Simulation summary

According to DFT (LDA), ordered PtS0.5Se1.5 [No. 156] has a volume of 18.9 Å³ per atom.

At the MACE-MPA-0 (machine-learned potential) level, h-BN-type MgO shows a volume of 11.2 Å³ per atom. Measurements on MgO (Fm-3m) find a volume of 9.34 Å³/atom (296 K, diffraction).

According to PET-OMat-S (machine-learned potential), MnFe2 [No. 69] has a volume of 11.2 Å³ per atom.

At the PBE+U level, Pb2TiSnO6 [No. 225] shows a volume of 13.3 Å³ per atom.

According to PET-OMat-S (machine-learned potential), ordered In0.8Ga0.2As [No. 44] has a volume of 28.4 Å³ per atom.

At the MACE-MPA-0 (machine-learned potential) level, Cd [No. 63] shows a volume of 23.0 Å³ per atom. As measured, Cd (P63/mmc) has a volume of 21.59 Å³/atom (diffraction).

According to DFT (PBEsol), MgZnAl4O8 [No. 216] has a volume of 9.5 Å³ per atom.

At the Stillinger-Weber (force field) level, Zn3Cd2HgS6 [No. 6] shows a volume of 22.2 Å³ per atom.

According to PBE+D3(BJ), Sn14GeC [No. 216] has a volume of 32.2 Å³ per atom.

According to MACE-MPA-0 (machine-learned potential), YIn3O6 [Pc] has a volume of 13.2 Å³ per atom.

According to DFT (PBEsol), ordered Zr0.5Ti0.5O2 [No. 7] has a volume of 10.8 Å³ per atom.

According to DFT (PBEsol), YScInN3 [No. 47] has a volume of 12.7 Å³ per atom.

According to DFT (PBEsol), Cs2Pt3S4 [No. 69] has a volume of 26.4 Å³ per atom. As measured, Cs2Pt3S4 (Fmmm) has a volume of 26.22 Å³/atom (diffraction).

At the DFT (PBE) level, Y3LuO6 [No. 8] shows a volume of 13.5 Å³ per atom.

According to PBE+D3, ordered GaAs0.75P0.25 [No. 215] has a volume of 22.9 Å³ per atom.

According to DFT (PBEsol), Ga2BAl3As6 [No. 157] has a volume of 21.1 Å³ per atom.

According to DFT (PBEsol), PtSn4 [Ccce] has a volume of 23.3 Å³ per atom. In the lab, PtSn4 (Ccce) shows a volume of 23.39 Å³/atom (diffraction).

At the DFT (PBEsol) level, Y3TlZnAs2P2 [No. 35] shows a volume of 30.1 Å³ per atom.

At the DFT (PBEsol) level, 15R-ZnS [No. 160] shows a volume of 19.2 Å³ per atom. In experiments on it, the volume is 19.85 Å³/atom (15-layer polytype, diffraction).

At the DFT (r2SCAN) level, Fe4Ni [Fmmm] shows a volume of 11.5 Å³ per atom.

According to DFT (r2SCAN), SrCaTi2O6 [No. 121] has a volume of 11.6 Å³ per atom.

At the MACE-MPA-0+D3(BJ) (machine-learned potential) level, Hf4SiGe3O16 [P-43m] shows a volume of 24.9 Å³ per atom.

According to BLYP, Ca2Mg2CdCuS6 [No. 157] has a volume of 23.4 Å³ per atom.

According to DFT (PBEsol), ordered Ge0.8Sn0.1Si0.1 [No. 8] has a volume of 23.6 Å³ per atom.